First-principles data

crystal & symmetry & system & method & remark & result & measured \\
\hline
HfZr$_3$Ti$_2$N$_6$ & No. 38 & +3% biaxial strain parallel to (001) & DFT-r2SCAN & - & lattice constant a 4.619 Å; lattice constant b 4.618 Å; lattice constant c 13.28 Å; density 7.411 g/cm³; mean distance to the nearest neighbour 2.158 Å; shortest distance from N to its first shell of neighbours 2.114 Å & - \\
In4Te2SeS & P3m1 & -1% uniaxial strain along [11-20] & PBE+D3(BJ) & - & lattice constant a 4.142 Å; lattice constant c 16.78 Å; density 5.534 g/cm³; mean distance to the nearest neighbour 2.711 Å; shortest distance from Te to its first shell of neighbours 2.806 Å; longest distance from Te to its first shell of neighbours 2.812 Å & - \\
TiIr$_3$O$_8$ & No. 12 & [010] axis strained uniaxially by +2.4% & DFT-PBEsol & - & lattice constant a 8.961 Å; lattice constant b 6.337 Å; lattice constant c 4.489 Å; density 9.805 g/cm³; mean distance to the nearest neighbour 1.957 Å; shortest distance from O to its first shell of neighbours 1.953 Å & - \\
BaCaMn$_2$O$_6$ & No. 123 & - & DFT-PBE & not the ground state & lattice constant a 5.480 Å; lattice constant c 3.836 Å; density 5.525 g/cm³; mean distance to the nearest neighbour 2.083 Å; shortest distance from Ba to its first shell of neighbours 2.740 Å; longest distance from Ba to its first shell of neighbours 2.789 Å & - \\
ZrSiC2 & R3m & at 2.5 GPa & DFT-PBEsol & - & lattice constant a 3.273 Å; lattice constant c 67.01 Å; density 4.594 g/cm³; mean distance to the nearest neighbour 1.970 Å; shortest distance from Zr to its first shell of neighbours 2.088 Å; longest distance from Zr to its first shell of neighbours 2.233 Å & - \\
BaPbTi$_2$O$_6$ & No. 107 & +2% biaxial strain parallel to (110) & DFT-PBE & - & lattice constant a 5.514 Å; density 6.188 g/cm³; mean distance to the nearest neighbour 2.020 Å; shortest distance from Pb to its first shell of neighbours 2.436 Å; longest distance from Pb to its first shell of neighbours 2.492 Å; strain normal to the (110) plane -1.614 % & - \\
CdMnV$_2$O$_6$ & No. 7 & - & PBE+U & - & lattice constant a 7.705 Å; lattice constant b 5.281 Å; lattice constant c 5.340 Å; β of the conventional cell 90.10 ° & - \\
CoAgCu & P3m1 & -3% biaxial strain in the (0001) plane & DFT-PBEsol & - & lattice constant a 2.559 Å; lattice constant c 13.19 Å; density 10.22 g/cm³; mean distance to the nearest neighbour 2.511 Å; shortest distance from Cu to its first shell of neighbours 2.486 Å; longest distance from Cu to its first shell of neighbours 2.733 Å & - \\
SrGd2ZnSe5 & I4/mcm & - & PBE+U & - & lattice constant a 8.048 Å; lattice constant c 14.17 Å & - \\
Sn$_2$CGe & No. 186 & -1% biaxial strain parallel to (0001) & DFT-PBEsol & - & lattice constant a 3.859 Å; lattice constant c 13.32 Å; density 6.227 g/cm³; mean distance to the nearest neighbour 2.309 Å; shortest distance from C to its first shell of neighbours 2.196 Å; longest distance from C to its first shell of neighbours 2.312 Å & - \\
NbAs & No. 109 & - & DFT-PBEsol & - & lattice constant a 3.440 Å; lattice constant c 11.59 Å; density 8.125 g/cm³; mean distance to the nearest neighbour 2.603 Å & a = 3.449, c = 11.665 Å, density = 7.93 g/cm³ (tetragonal) \\
ordered NiGe$_{0.125}$Si$_{0.875}$ & No. 8 & +1.6% biaxial strain parallel to (001) & DFT-r2SCAN & - & lattice constant a 11.38 Å; lattice constant b 6.771 Å; lattice constant c 5.082 Å; density 6.263 g/cm³; mean distance to the nearest neighbour 2.278 Å; shortest distance from Ge to its first shell of neighbours 2.325 Å & - \\
InGaAlN$_3$ & No. 186 & - & DFT-r2SCAN & - & lattice constant a 3.266 Å; lattice constant c 16.10 Å; density 5.661 g/cm³; mean distance to the nearest neighbour 1.943 Å & - \\
Mg$_3$Sb$_2$As$_2$P$_2$ & No. 35 & [010] axis strained uniaxially by -0.5% & DFT-r2SCAN & - & lattice constant a 8.724 Å; lattice constant b 8.815 Å; lattice constant c 6.244 Å; density 3.653 g/cm³; mean distance to the nearest neighbour 2.654 Å; shortest distance from As to its first shell of neighbours 2.690 Å & - \\
Ta5NbC6 & Pmmm & -1.5% biaxial strain in the (001) plane & DFT-PBE & - & lattice constant a 3.115 Å; lattice constant b 4.416 Å; lattice constant c 9.593 Å; density 13.46 g/cm³; mean distance to the nearest neighbour 2.208 Å; shortest distance from C to its first shell of neighbours 2.208 Å & - \\
SnMgSiGeN4 & Cm & +2% biaxial strain in the (001) plane & DFT-r2SCAN & - & lattice constant a 8.956 Å; lattice constant b 5.600 Å; lattice constant c 5.015 Å; density 4.779 g/cm³; mean distance to the nearest neighbour 1.854 Å; shortest distance from Mg to its first shell of neighbours 2.083 Å & - \\
Li3AgMn2F12 & P-3 & - & PBE+U & - & lattice constant a 5.104 Å; lattice constant c 9.628 Å & - \\
YIn$_2$Cu$_3$O$_6$ & No. 12 & - & DFT-PBEsol & - & lattice constant a 5.852 Å; lattice constant b 10.13 Å; lattice constant c 6.064 Å; density 5.905 g/cm³; mean distance to the nearest neighbour 1.917 Å; β of the conventional cell 108.8 ° & - \\
LuCuSn & P63mc & - & DFT-PBEsol & - & lattice constant a 4.428 Å; lattice constant c 7.013 Å; density 9.965 g/cm³; mean distance to the nearest neighbour 2.706 Å & a = 4.464, c = 7.09 Å (powder and single-crystal XRD) \\
ordered Sn$_{0.5}$Ge$_{0.125}$Si$_{0.375}$ & No. 25 & -1.2% biaxial strain parallel to (010) & DFT-r2SCAN & - & lattice constant a 4.191 Å; lattice constant b 4.306 Å; lattice constant c 11.96 Å; density 4.861 g/cm³; mean distance to the nearest neighbour 2.554 Å; shortest distance from Sn to its first shell of neighbours 2.582 Å & - \\
ZrVSiGe & No. 25 & +2.4% biaxial strain parallel to (001) & DFT-PBEsol & - & lattice constant a 3.580 Å; lattice constant b 4.021 Å; lattice constant c 4.491 Å; density 6.238 g/cm³; mean distance to the nearest neighbour 2.688 Å; longest distance from Ge to its first shell of neighbours 2.864 Å & - \\
ScInGaAlO$_6$ & No. 146 & -3% biaxial strain parallel to (0001) & DFT-PBE & - & lattice constant a 5.060 Å; lattice constant c 14.08 Å; density 5.626 g/cm³; mean distance to the nearest neighbour 1.937 Å; shortest distance from Sc to its first shell of neighbours 2.043 Å; longest distance from Sc to its first shell of neighbours 2.164 Å & - \\
CdZnSSe & No. 25 & +1.5% biaxial strain parallel to (100) & DFT-PBEsol & - & lattice constant a 3.951 Å; lattice constant b 4.115 Å; lattice constant c 5.874 Å; density 5.022 g/cm³; mean distance to the nearest neighbour 2.433 Å; shortest distance from Cd to its first shell of neighbours 2.543 Å & - \\
AuBiH$_4$ & No. 65 & under an applied pressure of 4.5 GPa & PBE+D3(BJ) & - & lattice constant a 6.281 Å; lattice constant b 6.714 Å; lattice constant c 3.268 Å; density 9.880 g/cm³; mean distance to the nearest neighbour 1.863 Å & - \\
KBa$_4$Sb$_3$O & No. 140 & [001] axis strained uniaxially by +2% & DFT-PBE & - & lattice constant a 8.910 Å; lattice constant c 17.17 Å; density 4.724 g/cm³; mean distance to the nearest neighbour 2.896 Å; mean transverse strain -0.508 % & unstrained KBa4Sb3O (I4/mcm): a = 8.824, c = 16.594 Å \\
Ca6SnGeO2 & P4/mmm & +2.4% biaxial strain in the (001) plane & DFT-PBEsol & - & lattice constant a 6.841 Å; lattice constant c 4.667 Å; density 3.526 g/cm³; mean distance to the nearest neighbour 2.573 Å; shortest distance from Ge to its first shell of neighbours 3.335 Å; longest distance from Ge to its first shell of neighbours 3.421 Å & - \\
Gd$_2$Co$_3$Ge$_5$ & No. 72 & - & PBE+U & - & lattice constant a 9.745 Å; lattice constant b 11.73 Å; lattice constant c 5.827 Å & - \\
Mn$_3$BPO$_7$ & No. 8 & - & PBE+U & - & lattice constant a 10.20 Å; lattice constant b 13.21 Å; lattice constant c 5.081 Å; β of the conventional cell 119.8 ° & - \\
Eu2Cr2MoSi4 & P21/c & - & PBE+U & - & lattice constant a 7.036 Å; lattice constant b 6.860 Å; lattice constant c 6.875 Å; β of the conventional cell 109.2 ° & - \\
GeSiO4 & Pc & - & DFT-PBEsol & - & lattice constant a 5.034 Å; lattice constant b 7.060 Å; lattice constant c 5.151 Å; density 2.989 g/cm³; mean distance to the nearest neighbour 1.666 Å; β of the conventional cell 90.53 ° & - \\
ReMoO6 & P4/mmm & -1% biaxial strain in the (001) plane & DFT-PBEsol & - & lattice constant a 3.738 Å; lattice constant c 7.575 Å; density 5.932 g/cm³; mean distance to the nearest neighbour 1.868 Å; shortest distance from Mo to its first shell of neighbours 1.869 Å; longest distance from Mo to its first shell of neighbours 1.920 Å & - \\
rock salt NaBr & No. 225 & +0.75% biaxial strain parallel to (111) & DFT-PBE & - & lattice constant a 6.040 Å; density 3.102 g/cm³; mean distance to the nearest neighbour 3.020 Å; shortest distance from Na to its first shell of neighbours 3.020 Å; longest distance from Na to its first shell of neighbours 3.020 Å; strain normal to the (111) plane -0.623 % & unstrained NaBr (NaCl structure, Fm-3m): density = 3.2 g/cm³; unstrained NaBr (rock salt, Fm-3m): a = 5.973 Å \\